DFT results

YbCd2P2 (P-3m1)
functional: r2SCAN
cell volume per atom: 21.8 Å³/atom

laitakarite (Bi4Se3)
functional: optB86b-vdW
cell volume per atom: 30.5 Å³/atom
measured: volume 30.08 Å³/atom (diffraction)

LaCuGe2 (Cmcm)
functional: r2SCAN
cell volume per atom: 20.1 Å³/atom

Na6Mg2Bi3Sb4 (P4/nmm)
functional: r2SCAN
cell volume per atom: 27.9 Å³/atom

BeICl (I2_12_12_1)
functional: r2SCAN+rVV10
cell volume per atom: 27.0 Å³/atom

Ra2AuHg (Fm-3m)
functional: r2SCAN
cell volume per atom: 36.8 Å³/atom

Ce2SbON (I-4m2)
functional: r2SCAN
cell volume per atom: 20.1 Å³/atom

zincblende Sn0.5Si0.5
functional: r2SCAN+rVV10
cell volume per atom: 27.0 Å³/atom

NaAlSi2S6 (Cc)
functional: r2SCAN
cell volume per atom: 23.5 Å³/atom

Be2SnF6 (C2)
functional: r2SCAN+rVV10
cell volume per atom: 12.9 Å³/atom

ScHBrCl (Cmc2_1)
functional: HSE06+D3
cell volume per atom: 17.5 Å³/atom

PdPt3 (Pm-3n)
functional: PBE
cell volume per atom: 16.1 Å³/atom